[HSE] galena (PbS) [Fm-3m, no. 225], (1 1 0) face, 18.8 Å film: electron affinity (EA) = 3.92 eV [experiment: PbS (Fm-3m): electron affinity = 4.6 eV (300 K)]
[GGA-PBEsol] Cu2GeSe3 [Cc]: mean atomic volume = 21.3 Å3/atom [experiment: volume = 21.48 Å³/atom (293 K, diffraction)]
[GGA-PBE] baddeleyite (ZrO2), (0 0 1) face, 8.0 Å film: theoretical band gap = 3.90 eV [experiment: bulk ZrO2 (P21/c): band gap = 5.5 eV]
[GGA-PBEsol] orthorhombic ordered Ge0.5Si0.5O2 [Cmmm, no. 65], (0 1 0) face, 9.2 Å film: ionization energy = 7.55 eV
[SevenNet-l3i5 (machine-learned potential)] orthorhombic ZrSi2 [Cmcm, no. 63], neutral zirconium vacancy, 30-atom cell, Si-rich: formation energy E_f = 1.98 eV
[GGA-PBE] hexagonal Nb5C2N3 [P-6m2, no. 187], silicon on the carbon site, 1 in 8: electronic DOS in a window of about ±0.4 eV centered on the Fermi energy = 0.451 states/eV per atom
[HSE06@PBE] zinc-blende ZnS: theoretical max. energy gap near EF = 3.310 eV, theoretical HOMO-LUMO energy gap ΔEHL = 3.310 eV [experiment: band gap = 3.6 eV (sphalerite)]
[PBE+D3(BJ)] orthorhombic ordered Hf0.5Zr0.25Ti0.25NBr [Fmm2, no. 42]: mean high-frequency relative permittivity = 6.282, long-wavelength refractive index n∞ averaged over polarisation directions = 2.506
[GGA-PBE] trigonal Ti2C [R-3m, no. 166], (11-20) face, 7.7 Å film: average nearest-neighbour interatomic distance = 2.063 angstrom, film thickness (nucleus to nucleus) = 6.124 angstrom, shortest interatomic distance = 2.013 angstrom
[GGA-PBEsol] TiTaSi2 [R-3m], Zr substituting for Ta, 25% Zr: electronic DOS in a window of about ±0.4 eV centered on the Fermi energy = 0.517 states/eV per atom
[GGA-PBEsol] hcp Rh [P63/mmc], (10-11) surface, 12.3 Å film: average nearest-neighbour interatomic distance = 2.637 angstrom, film thickness (nucleus to nucleus) = 10.46 angstrom, shortest interatomic distance = 2.613 angstrom
[GGA-PBEsol] hexagonal Ti4AlC2Sb [P-6m2, no. 187], tin on the aluminum site, 1 in 4: substitutional energy = -0.62 eV
[GGA-PBEsol] KNa3Ba2Sn2O8 [P1]: mean atomic volume = 16.0 Å3/atom
[PW91] trigonal ordered Cs0.5Rb0.5Cl [P-3m1, no. 164] (remark: doubtful: it includes the strain energy of another functional's geometry): formation energy per atom = -1.99 eV/atom
[WC] PtF4 [Fdd2]: theoretical minimum direct band gap = 1.210 eV
[revPBE] cubic LiZn [Pm-3m, no. 221], (1 1 0) face, 10.7 Å film: theoretical band gap = 0.00 eV